Calculated properties

tetragonal CuF2LiPb2S2 (No. 115), -3.6% biaxial strain in the (001) plane; CHGNet 0.3.0+D3(BJ) (machine-learned potential); volume: 16.4 Å³/atom
trigonal Nb2C (niobium carbide) (No. 164); DFT (r2SCAN); volume: 14.1 Å³/atom
cubic P (No. 205); vdW-DF3-opt2; volume: 30.8 Å³/atom; vs experiment: P (Cmce): volume = 19.03 Å³/atom (293 K, diffraction)
hexagonal MgZrPt intermetallic (No. 189); DFT (LDA); volume: 18.1 Å³/atom